Simulation summary

BiBr$_{3}$La$_{2}$O$_{3}$ (space group C2/m) / DFT-r2SCAN / magnetic moment per atom: 0.00 μB/atom
Cl$_{6}$Sn$_{2}$Zn (space group C2) / r2SCAN+rVV10 / volumetric mass density: 3.50 g/cc / energy above the convex hull of competing phases: 66 meV per atom / cohesive energy: 3.05 eV atom⁻¹
Li7Pr2C (space group P21/m) / r2SCAN+rVV10 (remark: 4f moments left out) / magnetic moment per atom: 0.00 μB/atom
Co$_{4}$MnP (space group R3m) / DFT-r2SCAN / largest local moment: 3.69 Bohr magnetons / magnetisation μ$_{0M}$: 1.71 T / magnitude of the spin polarisation of the Fermi-level density of states: 15 % / FM stabilisation energy against the most favourable competing order: 61.7 meV per magnetic atom
S$_{2}$TlY (space group R$\bar{3}$m) / HSE06, on the structure from r2SCAN+rVV10, of the electrons alone, at long wavelengths / n$_{HSE06}$: 2.519 / Δn (HSE06): 0.128
NbMoO4 (space group I41md) / DFT-r2SCAN / E$_{f}$: -2.43 eV atom⁻¹
LiMnO$_{2}$ (space group P2$_{1}$) / r2SCAN+U+rVV10 / largest local moment: 3.29 Bohr magnetons / magnetisation μ$_{0M}$: 0.00 T / FM stabilisation energy against the most favourable competing order: -63.2 meV per magnetic atom; vs measured: LiMnO2 (Pmmn): ordered moment = 3.69 μB (for Mn, 11 K, neutron powder diffraction)
H$_{2}$La$_{2}$O$_{4}$Ti (space group Fmm2) / r2SCANh / theoretical bandgap energy: 2.95 eV
C$_{3}$N$_{3}$PtZn (space group P2$_{1}$/m) / DFT-r2SCAN / largest local moment: 0.25 Bohr magnetons / magnetisation μ$_{0M}$: 0.00 T / FM stabilisation energy against the most favourable competing order: -19.4 meV per magnetic atom
Cs$_{2}$S$_{6}$Sb$_{2}$Sn (space group P$\bar{3}$) / r2SCAN+rVV10 / magnetic moment per atom: 0.00 μB/atom
N$_{2}$O$_{6}$S$_{5}$ (space group P1) / DFT-HSE06 / theoretical bandgap energy: 2.91 eV
Li5Ni8Al5O18 (space group Pm) / r2SCAN+U / E$_{f}$: -2.20 eV atom⁻¹
F$_{3}$LiV (space group Fddd) / r2SCAN+rVV10 / volume: 11.0 Å3/atom
H$_{2}$O$_{2}$Sr (space group Cmc2$_{1}$) / r2SCAN+rVV10 / volume: 11.3 Å3/atom
MnFeP2 (space group P21/m) / DFT-r2SCAN / volumetric mass density: 6.06 g/cc / cohesive energy: 4.15 eV atom⁻¹ / Fermi-level density of states: 0.303 per eV per atom
As$_{3}$BiMn$_{2}$Sr$_{2}$ (space group Imm2) / r2SCAN+rVV10 / magnetic moment per atom: 0.00 μB/atom